Formula; Symmetry; Case; Method; Remark; Result; measured
Ag4SnTe4; I-42m; -; PET-OMat-S (machine-learned potential); -; lowest optical phonon frequency at Γ (imaginary shown as negative) 27.95 cm⁻¹; -
Mg₂AuAlTe₄; I4̄2m; -; GGA-PBEsol; -; lowest optical phonon frequency at Γ (imaginary shown as negative) 28.22 cm⁻¹; -
Nb7W6O30; P3; -; GGA-PBEsol; -; lowest optical phonon frequency at Γ (imaginary shown as negative) -141.1 cm⁻¹; -
RbLiHgTe₂; I4̄m2; -; DFT-LDA; -; lowest optical phonon frequency at Γ (imaginary shown as negative) 47.08 cm⁻¹; -
Hf₅Al₄; P6₃/mcm; -; PET-OMat-S (machine-learned potential); -; lowest optical phonon frequency at Γ (imaginary shown as negative) 49.06 cm⁻¹; -
CoPtPd₂; Pmmm; -; GGA-PBEsol; -; lowest optical phonon frequency at Γ (imaginary shown as negative) 102.3 cm⁻¹; -
Ni₃Sb; I4/mmm; -; GGA-PBEsol; -; lowest optical phonon frequency at Γ (imaginary shown as negative) 155.0 cm⁻¹; -
TiNi₂Au; P4/mmm; -; SevenNet-0 (machine-learned potential); -; lowest optical phonon frequency at Γ (imaginary shown as negative) 74.60 cm⁻¹; -
Ga3AlNBi3; Pmm2; -; GGA-PBEsol; -; lowest optical phonon frequency at Γ (imaginary shown as negative) -140.8 cm⁻¹; -
SnW₂O₈; P3̄m1; -; MACE-MPA-0+D3(BJ) (machine-learned potential); -; lowest optical phonon frequency at Γ (imaginary shown as negative) -33.68 cm⁻¹; -
Ti₄Si₂CN; P3̄m1; -; MACE-MPA-0 (machine-learned potential); -; lowest optical phonon frequency at Γ (imaginary shown as negative) 111.8 cm⁻¹; -
Ti3CrC4; Cmmm; -; MACE-MPA-0 (machine-learned potential); -; lowest optical phonon frequency at Γ (imaginary shown as negative) 134.4 cm⁻¹; -
W₄Pd₅Pt₃; C2; -; PET-OMat-S (machine-learned potential); -; lowest optical phonon frequency at Γ (imaginary shown as negative) 26.32 cm⁻¹; -
C₄H₁₀Br₂CuN₁₀; P1̄; at 4 GPa; rVV10; -; lowest optical phonon frequency at Γ (imaginary shown as negative) 68.24 cm⁻¹; -
IrSnTe₄; P2/m; -; rev-vdW-DF2; -; lowest optical phonon frequency at Γ (imaginary shown as negative) 65.39 cm⁻¹; -
Ag2CoAu9; C2/m; -; MACE-MPA-0 (machine-learned potential); -; lowest optical phonon frequency at Γ (imaginary shown as negative) 39.81 cm⁻¹; -
C₄H₁₀Se; P2₁; -; PET-OMAD-S+D3(BJ) (machine-learned potential); -; lowest optical phonon frequency at Γ (imaginary shown as negative) 50.23 cm⁻¹; -
Ta₄VCr₅; P4/mmm; -; MACE-MPA-0 (machine-learned potential); -; lowest optical phonon frequency at Γ (imaginary shown as negative) 43.65 cm⁻¹; -
Cu₂N₂C₂SO; Pm; -; SevenNet-l3i5+D3(BJ) (machine-learned potential); doubtful: it relaxed to a cell whose proportions differ from the given one's by over 8%; lowest optical phonon frequency at Γ (imaginary shown as negative) 49.72 cm⁻¹; -
Ca2Pd2Ag; C2/c; -; r2SCAN meta-GGA; -; lowest optical phonon frequency at Γ (imaginary shown as negative) 61.02 cm⁻¹; -
Cs₂AuSb; Cmcm; -; PET-OMat-S (machine-learned potential); -; lowest optical phonon frequency at Γ (imaginary shown as negative) 31.39 cm⁻¹; -
V4MnIr5; P4/mmm; -; MACE-MPA-0 (machine-learned potential); -; lowest optical phonon frequency at Γ (imaginary shown as negative) 45.19 cm⁻¹; -
MgZn₅Se₆; P3m1; -; GGA-PBEsol; -; "lowest optical phonon frequency at Γ (imaginary shown as negative) 31.46 cm⁻¹; average ε_∞ 6.931; zero-frequency electronic refractive index (directional average) 2.633"; -
MgCdZn₄S₆; P3m1; -; PET-OMAD-S (machine-learned potential); -; lowest optical phonon frequency at Γ (imaginary shown as negative) 34.59 cm⁻¹; -
CrNiSn; F4̄3m; -; GGA-PBEsol; not the ground state; lowest optical phonon frequency at Γ (imaginary shown as negative) 190.4 cm⁻¹; -
Cd2Be4Se3S3; P1; -; PET-OMAD-S (machine-learned potential); -; lowest optical phonon frequency at Γ (imaginary shown as negative) 61.08 cm⁻¹; -
ZrAgSi₂; P4/nmm; -; GGA-PBEsol; -; lowest optical phonon frequency at Γ (imaginary shown as negative) 77.17 cm⁻¹; -
Sn₇Ge₄Pb; P3m1; -; PET-OMat-S (machine-learned potential); -; lowest optical phonon frequency at Γ (imaginary shown as negative) 22.31 cm⁻¹; -
NaNCO; R3m; ε_biax = -1.2% in the (0001) plane; GGA-PBEsol; -; "lowest optical phonon frequency at Γ (imaginary shown as negative) 122.0 cm⁻¹; average ε_∞ 2.218; zero-frequency electronic refractive index (directional average) 1.489; double refraction (n_e − n_o) 0.263"; unstrained NaNCO (R3m): refractive index = 1.39 (powder, at 589 nm, in the basal plane, grain immersion)
C₂₄H₂₀ClNO₂Te₂; P1̄; -; rVV10; -; lowest optical phonon frequency at Γ (imaginary shown as negative) 27.71 cm⁻¹; -
TiCuSi; P63/mmc; -; SevenNet-0 (machine-learned potential); -; lowest optical phonon frequency at Γ (imaginary shown as negative) 59.66 cm⁻¹; -
KAlSe₂; I4/mcm; -; optPBE-vdW; -; lowest optical phonon frequency at Γ (imaginary shown as negative) 78.87 cm⁻¹; -